Calculated properties

## 2H-carborundum (P63mc), (0001) in-plane biaxial strain of -1.5%
non-SCC DFTB (tight binding) results
atomic volume: 10.3 Å^3/atom
experiment: unstrained SiC (P63mc): volume = 10.34 Å³/atom (diffraction)

## Ba2La2MnO6 (I4/mmm)
DFT-PBEsol results
highest spin magnetic moment among all atomic sites: 3.474 μB

## MgAg6P4 (P-6m2)
DFT-r2SCAN results
calculated electronic band gap: 0.00 eV

## ordered Zr0.25Ti0.75Si (Pm)
MACE-MPA-0 (machine-learned potential) results
atomic volume: 15.6 Å^3/atom